Simulation summary

AgMg$_{2}$AlSe$_{4}$ (I-42m, No. 121) | r²SCAN+rVV10 | volume per atom: 25.2 Å³/atom
Gd$_{12}$Al$_{12}$O$_{35}$ (P1, No. 1), neutral Gd vacancy (V$_\text{Gd}$), Gd-rich | r2SCAN meta-GGA | ΔE$_{f}$: 3.39 eV
Na$_{2}$Zr$_{9}$O$_{6}$N$_{6}$ (C2/m, No. 12), (0 0 1) surface plane | the study of adsorption in HSE06+D4 (starting from r²SCAN's structures) | HSE06-D4 adsorption energy of CO: -0.39 eV
erbium oxyfluoride (Pnma, No. 62), F vacancy (V$_\text{F}$) | the study of a defect (r²SCAN, against HSE06's band edges) | energy of formation of the defect with the Fermi energy at the gap centre, in the growth limit that favours it: -0.81 eV
Ru2GaAlGe (I41/amd) | r2SCAN meta-GGA | ρ$_{calc}$: 8.96 g/cc | signed distance to the hull of all other phases (positive above): 28 meV per atom | cohesive energy of the solid: 5.07 eV/atom | total DOS at the Fermi energy: 0.10 per eV per atom
Sr$_{4}$GaSn$_{11}$O$_{16}$ (P1, No. 1) | HSE06 hybrid DFT (remark: the magnetic order is undecided) | net magnetic moment μ: 0.03 μB per atom
Rb3Mg3CH3Cl8 (Pmm2) | r²SCAN+rVV10 | volume per atom: 20.6 Å³/atom
Lu$_{2}$Co(SeO$_{4}$)$_{2}$(TeO$_{3}$)$_{2}$ (P-1, No. 2) | r²SCAN+U | ρ$_{calc}$: 5.60 g/cc | signed distance to the hull of all other phases (positive above): 31 meV per atom
InRe$_{3}$N$_{6}$ (P6$_{3}$22, No. 182) | r²SCANh | theoretical min. direct gap: 1.13 eV | theoretical band-gap energy (incl. SOC): 1.11 eV | ρ$_{calc}$: 10.77 g/cc | signed distance to the hull of all other phases (positive above): -69 meV per atom
monoclinic arsenic triselenide | r²SCAN+D4 | E$_{form}$: -0.12 eV/atom [lab value: formation enthalpy -86.11 kJ/mol, or -0.1785 eV/atom (powder, 298.15 K, fluorine combustion calorimetry)]
gallium oxide (C2/m, No. 12) | r²SCAN+rVV10 | ρ$_{calc}$: 5.93 g/cc | signed distance to the hull of all other phases (positive above): 74 meV per atom | cohesive energy of the solid: 5.00 eV/atom [lab value: Ga2O3 (α (corundum), R-3c): density 6.4762 g/cm³ (297 K, X-ray density); Ga2O3 (β, monoclinic, C2/m): cohesive energy 4.9031 eV per atom (0 K)]
TiTa3Co8Ga3Si (Pm-3m) | r2SCAN meta-GGA | net magnetic moment μ: 0.50 μB per atom